Computed values

## β-Mg$_3$As$_2$
revTPSS results
calculated smallest direct gap: 1.149 eV
experiment: Mg3As2 (cubic, Ia-3): band gap = 2.6 eV

## cubic potassium magnesium zirconium oxide K$_2$MgZrO$_4$ (F-43m, no. 216)
DFT-PBEsol results
calculated smallest direct gap: 1.964 eV

## rhombohedral GaBAsP (R3m, no. 160), uniaxial strain ε = +1.5% along [1-100]
GW (G₀W₀@PBE) results
calculated smallest direct gap: 1.819 eV

## tetragonal Na$_2$Mg$_2$CS (P4mm, no. 99)
GW (G₀W₀@LDA) results
calculated smallest direct gap: 1.491 eV

## CdHgBr2I2 (P-4m2), +3% biaxial strain in the (001) plane, other dimensions held
PBE+D3(BJ) results
calculated smallest direct gap: 1.209 eV

## rhombohedral indium gallium zinc oxide InGaZnO$_4$ (R3m, no. 160), [0001] axis strained by -4.5%, remaining dimensions unchanged
PBE0 results
calculated smallest direct gap: 4.154 eV
experiment: unstrained InGaZnO4 (R-3m): band gap = 3.27 eV (powder, optical gap)

## tungsten molybdenum oxide WMoO$_6$, freestanding sheet, +2.4% equibiaxial in-plane strain
HSE06@PBE results
calculated smallest direct gap: 4.450 eV

## GaS, sheet, +1% uniaxial strain in its plane, at right angles to a shortest lattice vector, other dimensions held
DFT-PBE results
calculated smallest direct gap: 2.329 eV

## orthorhombic scandium lead niobium oxide ScPb$_2$NbO$_6$ (Pmm2, no. 25), biaxially strained by -3% in the (010) plane
DFT (r2SCAN) results
calculated smallest direct gap: 2.794 eV
experiment: unstrained ScPb2NbO6 (alloy, Pm-3m): band gap = 3.2 eV (optical absorption edge)

## Sc2GaAlO6 (R3), at 2.5 GPa
DFT-PBE results
calculated smallest direct gap: 4.940 eV

## AlBAs2 (R3m), +1.5% uniaxial strain along [0001]
PBE0@PBE results
calculated smallest direct gap: 2.077 eV

## monoclinic hafnium zirconium oxide HfZrO$_4$ (Pc, no. 7), uniaxial strain ε = +2.25% along [001]
HSE06@PBE results
calculated smallest direct gap: 5.827 eV

## cubic lithium aluminum cobalt selenide LiAlCo$_4$Se$_8$ (F-43m, no. 216)
hybrid DFT (HSE06) results
calculated smallest direct gap: 1.742 eV

## tetragonal hafnium tin oxide HfSnO$_4$ (P-4m2, no. 115)
hybrid DFT (HSE06) results
calculated smallest direct gap: 3.582 eV

## cubic perovskite PbTiO$_3$, starting from the Pm-3m structure
HSEsol results
calculated smallest direct gap: 2.660 eV

## trigonal In$_3$GaSe$_3$S (P3m1, no. 156), biaxially strained by +1.5% in the (0001) plane
PBE+D3(BJ) results
remark: doubtful: the gap is so narrow that the bands may be crossed or inverted
calculated smallest direct gap: 0.121 eV

## half-Heusler TiNiSn (F-43m, no. 216), biaxially strained by +1.5% in the (001) plane
GW (G₀W₀@PBE) results
calculated smallest direct gap: 1.510 eV

## m-HfO$_2$
revTPSS results
calculated smallest direct gap: 4.059 eV
experiment: smallest direct gap = 5.61 eV (monoclinic, powder, 300 K, diffuse reflectance)

## rhombohedral scandium yttrium aluminum oxide ScYAl$_2$O$_6$ (R32, no. 155), at 6 gigapascals
HSEsol results
calculated smallest direct gap: 5.912 eV

## orthorhombic IrSbTe (Pca2$_1$, no. 29)
DFT-PBE results
calculated smallest direct gap: 0.855 eV

## tin platinum selenide SnPtSe$_4$, freestanding sheet, +2.4% in-plane uniaxial strain perpendicular to the shortest lattice vector, other dimensions fixed
PBE0@PBE results
calculated smallest direct gap: 2.396 eV

## cubic SrF2 (Fm-3m), -2% biaxial strain in the (110) plane
DFT-PBE results
calculated smallest direct gap: 7.183 eV

## trigonal cadmium zinc selenide CdZnSe$_2$ (P3m1, no. 156)
DFT-PBEsol results
calculated smallest direct gap: 0.643 eV
experiment: CdZnSe2 (alloy, F-43m): band gap = 2.1 eV (experimental value quoted from Adachi's 2009 compilation)

## tetragonal copper tungsten sulfide Cu$_2$WS$_4$ (P-42m, no. 111)
PBE0 results
calculated smallest direct gap: 3.316 eV

## monoclinic PbGe$_3$S$_4$ (Pm, no. 6)
GW (G₀W₀@PBEsol) results
calculated smallest direct gap: 1.621 eV

## MoS2, sheet, on the lattice of MoSe2
DFT-PBE results
calculated smallest direct gap: 1.275 eV

## trigonal lead strontium niobium oxide Pb$_3$SrNb$_2$O$_9$ (P-3m1, no. 164)
r2SCAN+rVV10 results
calculated smallest direct gap: 3.039 eV

## tetragonal Li$_4$SrSe$_2$Cl$_2$ (P4/mmm, no. 123)
DFT (r2SCAN) results
calculated smallest direct gap: 3.413 eV

## tetragonal PbGeSi$_{14}$ (P-42m, no. 111), uniaxial strain ε = -0.8% along [001]
DFT-PBE results
remark: doubtful: the gap is so narrow that the bands may be crossed or inverted
calculated smallest direct gap: 0.090 eV

## tetragonal lead zirconium tin oxide Pb$_2$ZrSnO$_6$ (I4mm, no. 107), biaxially strained by +0.5% in the (001) plane
DFT-PBE results
calculated smallest direct gap: 2.627 eV

## zincblende ZnS (F-43m, no. 216)
GW (G₀W₀@PBE) results
calculated smallest direct gap: 3.318 eV
experiment: band gap = 3.6 eV (sphalerite)

## tetragonal lanthanum yttrium aluminum oxide LaYAl$_2$O$_6$ (I-42m, no. 121), at 8 gigapascals
DFT-PBEsol results
calculated smallest direct gap: 3.618 eV